At the HSEsol level, cubic perovskite strontium ferrate(IV) shows a largest on-site spin moment of 3.608 Bohr magnetons. Experiment gives it an ordered moment of 2.96 μB (cubic perovskite, single crystal, for Fe, 2 K, single-crystal neutron diffraction).

According to HSEsol, InCdSbS (space group R3m) has a calculated energy band gap of 0.2 eV.

According to HSE12, Pd substituting for Sc in thortveitite (Sc2Si2O7) (space group C2/m) (1 in 8) has a calculated energy separation between the highest filled and lowest empty states of 2.965 eV, a net magnetic moment of the simulation cell (spin only) of 1 Bohr magnetons and a largest on-site spin moment of 0.687 Bohr magnetons.

At the HSE06 hybrid DFT level, Ga13AlIn2Sb16 (space group Amm2) shows a lattice parameter along the a axis of 8.766 Å, a cell parameter along the b axis of 17.51 Å and a length of lattice vector c of 12.36 Å.

According to HSE12s, CoIrSrB2 (space group I-4m2) has a near-Fermi-level density of states (DOS, window half-width ≈ 0.2 eV) of 0.050 states/eV per atom.

At the HISS level, a neutral Ge vacancy (site 1 of 2) in TiGe3O8 (space group P2/m) (48-atom cell) (remark: doubtful) shows a calculated largest Eg near the Fermi energy of 2.104 eV and a net magnetic moment of the simulation cell (spin only) of 4 Bohr magnetons.

According to HISS, BaKSb (110) (space group F-43m) (17.3 Å thick film) has a calculated energy band gap of 1.5 eV.

According to DFT (PBEsol), Pt8Fe (100) (space group I4/mmm) (8.3 Å thick film) has a near-Fermi-level density of states (DOS, window half-width ≈ 0.2 eV) of 1.337 states/eV per atom, a spin polarisation in the vicinity of the Fermi level of -3.10 % and a largest on-site spin moment of 3.245 Bohr magnetons.